First-principles data

SSeV, two-dimensional crystal
functional: WC
net magnetization: 0.30 μB per atom

O4TiV (space group Cmmm), +1% (010) biaxial strain, out-of-plane dimension fixed
functional: PBEsol+U
net magnetization: 0.17 μB per atom

B4Fe7V (space group Cmm2)
functional: vdW-DF-cx
net magnetization: 0.67 μB per atom

RuFe2Pt (space group P4/mmm), -1.6% uniaxial strain along [110]
functional: PBEsol
net magnetization: 0.00 μB per atom

PtTe4V (space group P2/m)
functional: LDA
net magnetization: 0.25 μB per atom

Gd2Si2Sn (space group P4/mbm)
functional: PBE+U
net magnetization: 0.00 μB per atom

Co2Cu (space group I4/mmm)
functional: RPBE
net magnetization: 1.08 μB per atom

CoFe3 (space group P4/mmm), +1.5% (001) biaxial strain, out-of-plane dimension fixed
functional: LDA
net magnetization: 2.26 μB per atom
experiment: unstrained Fe0.75Co0.25 (alloy, Im-3m): saturation moment per atom 2.45 μB (magnetization)

cubic SRO, external pressure of 5 GPa
functional: LDA
net magnetization: 0.08 μB per atom
experiment: SrRuO3 (GdFeO3-type orthorhombic perovskite, Pnma) at ambient pressure: saturation moment per atom 0.32 μB (approximate)

KTl2VF6 (space group P-1)
functional: PBE+U
net magnetization: 0.20 μB per atom

CoFe3NiPd (space group Amm2)
functional: PBE
net magnetization: 1.77 μB per atom

MoS3SeV (space group P3m1), -3.6% (0001) biaxial strain, out-of-plane dimension fixed
functional: WC
net magnetization: 0.00 μB per atom

CoFeNi3Pt3 (space group P-4m2)
functional: PBEsol
net magnetization: 1.04 μB per atom

CeAuSn (space group P63mc)
functional: MS2
net magnetization: 0.33 μB per atom

TaMoSe3Te (space group P3m1)
functional: rev-vdW-DF2
remark: doubtful
net magnetization: 0.03 μB per atom

L12 PtFe3 (space group Pm-3m)
functional: PBEsol
net magnetization: 2.15 μB per atom
experiment: saturation moment per atom 2.24 μB (Cu3Au type, 0 K, ordered state)

manganese diboride (space group P6/mmm), strained +2.25% in shear between [11-20] and [0001]
functional: PBE
remark: not the ground state
net magnetization: 0.60 μB per atom
experiment: unstrained MnB2 (AlB2 type, P6/mmm): saturation moment per atom 0.0833 μB (bulk magnetic measurements)

B2Fe3Ni (space group Fmm2), uniaxial strain ε = -3% along [001]
functional: PBEsol
net magnetization: 0.95 μB per atom

F3FeRb (space group Pm-3m)
functional: SCAN
remark: not the ground state
net magnetization: 0.00 μB per atom
experiment: F3FeRb (phase not stated): saturation moment per atom 0.103 μB (1.46 K, weak spontaneous moment)

Sr2LaMn3O9 (space group C2/m)
functional: r2SCAN
net magnetization: 0.67 μB per atom

B2 TiAu (space group Pm-3m)
functional: PBEsol
net magnetization: 0.37 μB per atom

Co5Rh (space group Pmm2)
functional: optB88-vdW
net magnetization: 1.45 μB per atom

Ni3Pd3InSn (space group Pmm2)
functional: PBEsol
net magnetization: 0.18 μB per atom

Co3Cu (space group P-6m2), strained +1.12% in shear between [1-100] and [0001]
functional: PBEsol
net magnetization: 1.21 μB per atom

AlGaGe2Mn2 (space group P4mm), -2.4% biaxial strain parallel to (110)
functional: PBE
net magnetization: 0.55 μB per atom

MgGe2TiTe5 (space group P3m1)
functional: rev-vdW-DF2
net magnetization: 0.03 μB per atom

TiTaO4 (space group I-4m2), -2% uniaxial strain along [100]
functional: revPBE
net magnetization: 0.13 μB per atom

Fe6Ge6Nb (space group P6/mmm), strained +4.5% in shear between [1-100] and [0001]
functional: PBE
net magnetization: 0.90 μB per atom

O4TaV (space group P-4m2)
functional: PBEsol
net magnetization: 0.33 μB per atom

MnO6Sr2Ti (space group P4/mmm), uniaxial strain ε = -1.2% along [110]
functional: PBEsol
remark: not the ground state
net magnetization: 0.30 μB per atom

CoFe7 (space group Immm), +1% (001) biaxial strain, out-of-plane dimension fixed
functional: PBEsol
net magnetization: 2.24 μB per atom

CoIr2RuSi4 (space group Pm), at 6 GPa
functional: LDA
net magnetization: 0.00 μB per atom